DFT results

Q: What does r2SCAN give for GaSeCl [Pca21]?
A: The m_e* is 0.44 m_e.

Task: estimate the r2SCAN result for MoTiB4 [P6/mmm].
Answer: ρ 6.03 g cm⁻³, energy relative to the most stable decomposition products 70 meV atom⁻¹, cohesive energy 6.54 eV per atom and electronic DOS g(E_F) 0.37 per eV per atom

Q: What does PBEsol, quasi-harmonic to first order give for antiperovskite CdNi3N?
A: The mean linear thermal expansivity at 300 K calculated with the PBEsol functional is 10.4 10⁻⁶/K, the average linear thermal expansion coefficient from 300 to 1000 K calculated with PBEsol is 11.7 10⁻⁶/K and the mode-averaged Grüneisen parameter at 300 K calculated with the PBEsol functional is 1.91.

In the lab, ScCsCl3 (P63/mmc) shows a volume of 28.28 Å³/atom (diffraction).
Task: estimate the PBE result for ScCsCl3 [P63/mmc].
Answer: atomic volume 30.5 A^3/atom

Task: estimate the r2SCAN result for PtAuSbTe3 [P3m1].
Answer: line resistivity at 8 nm linewidth and 300 K (square cross-section, r2SCAN) 49.6 μΩ-cm

Task: estimate the r2SCAN+rVV10 result for Sn17In2 [C2].
Answer: ρ 5.45 g cm⁻³, energy relative to the most stable decomposition products 72 meV atom⁻¹ and cohesive energy 3.31 eV per atom

Q: What does HSE06 give for GeSO4 [Pnma]?
A: The calculated bandgap energy is 6.03 eV.

Q: What does r2SCAN give for Pd2Ca2Ge [Fdd2]?
A: The ρ is 5.67 g cm⁻³, the cohesive energy is 4.07 eV per atom and the electronic DOS g(E_F) is 0.228 per eV per atom.

Q: What does r2SCAN give for NaSbBr2F2 [P-1]?
A: The ρ is 3.78 g cm⁻³ and the cohesive energy is 3.19 eV per atom.

Q: What does PBEsol give for Be8Sc3P8 [P-3m1]?
A: The minimum eigenvalue of the electron-phonon resistivity tensor ρ_e-ph at 300 K is 21.31 μΩ-cm, the resistivity anisotropy ρ_max/ρ_min is 7.49, the phonon-limited electrical resistivity at 77 K from the Ziman formula is 2.09 μΩ-cm, the temperature coefficient of the phonon-limited resistivity at 300 K is 0.447 % per K, the electron momentum relaxation time at 300 K (Drude model) is 22.1 fs and the Drude plasma frequency ω_p from PBEsol is 2.72 eV.

Task: estimate the HSE06 result for PdLi2H2 [I4/mmm].
Answer: formation energy per atom -0.50 eV per atom

Q: What does r2SCAN give for ScLiS2 [Cmmm]?
A: The net spin moment is 0.00 μB/atom.

Q: What does the Bethe-Salpeter equation (on r2SCAN's bands) give for NbCuOCl4 [C2]?
A: The S_1 exciton binding energy (BSE) is 0.370 eV and the singlet–triplet exchange splitting of the lowest exciton is 29.4 meV.

In experiments on PrAlO3 (R-3c), the volume is 10.78 Å³/atom (diffraction).
Q: What does a learned potential, at 300 K with vibrations, on a structure that the potential relaxed and DFT didn't give for rhombohedral perovskite praseodymium orthoaluminate?
A: The V(300 K) from an ML potential including phonons is 10.61 A^3/atom.

Q: What does r2SCAN+rVV10 give for BiBa2BrCl6 [Immm]?
A: The formation energy per atom is -2.16 eV per atom.

Q: What does r2SCAN+rVV10 give for Ge2SCl2 [Cmcm]?
A: The calculated Kane energy E_P of the lowest direct interband transition is 3.17 eV and the calculated optical absorption edge minus bandgap is 0.00 eV.